zinc-blende ZnS (space group F-43m), Cl substituting for S, 1 in 16 / PBEsol+D3 / substitutional energy: 2.08 eV
AlScCO (space group R-3m), nitrogen dopant on a carbon site, substitution level 1/8 / r²SCAN / unit-cell edge length a: 3.257 angstrom / lattice constant c: 30.18 angstrom / ⟨d⟩ from the doped site to its 3 NNs: 1.980 angstrom / change in average atomic volume: -0.768 %
In5P3Sb2 (space group I-4m2) / PET-OMAD-S (machine-learned potential) / ΔEf: -0.11 eV/atom
NaLiAl2O4 (sodium lithium aluminum oxide) (space group Pc), magnesium dopant on a lithium site, substitution level 1/4 / rSCAN / calculated widest band gap in the vicinity of the Fermi level: 4.233 eV / calculated energy separation between the highest filled and lowest empty states: 0.000 eV
MnBi intermetallic (space group P6_3/mmc), (11-20) facet, film thickness 8.6 Å / PBE / surface energy σ: 0.73 J m⁻²
CdSiAs2 (space group R3m), (11-20) facet, film thickness 8.2 Å / PBE+D3(BJ) / VBM depth below vacuum: 4.73 eV
Sn5S7Se3 (space group Cm), 2D sheet, 1L / PBE+D3(BJ) / calculated band gap: 0.96 eV; vs experiment: bulk SnS1.4Se0.6 (alloy, P-3m1): band gap 1.65 eV (300 K, optical absorption)
WPb2 intermetallic (space group P6_222), (0001) facet, film thickness 7.6 Å / PBE / electron work function: 4.22 eV
MoPtNi intermetallic (space group Imm2), (100) facet, film thickness 4.0 Å / PBEsol / surface energy σ: 2.75 J m⁻²
orthorhombic ZrSrO3 (space group Pnma), (001) facet, film thickness 8.6 Å / WC / VBM depth below vacuum: 5.77 eV
AlCu intermetallic, (11-20) surface slab, thickness of about 10 Å, with substitution of the outermost Al by Sn / PBE / electron work function: 4.22 eV
PdNiGe2 (palladium nickel germanide) (space group Pmn2_1), (100) facet, film thickness 5.3 Å / r²SCAN / surface energy σ: 1.27 J m⁻²
PtSnSSe3, 2D sheet / PBEsol (remark: doubtful) / VBM depth below vacuum: 5.54 eV
fcc Ir (space group Fm-3m) / PBEsol / atomic volume: 14.1 Å³ per atom; vs experiment: volume 14.15 Å³/atom (diffraction)
SnSSe (space group C2/m), 2D sheet, 2L / LDA+SOC / VBM depth below vacuum: 6.26 eV
PdNi intermetallic, (110) surface slab, ≈9-Å-thick layer, film plane {100} in the underlying cubic frame, outermost Pd exchanged for Pt / PBEsol / electron work function: 5.44 eV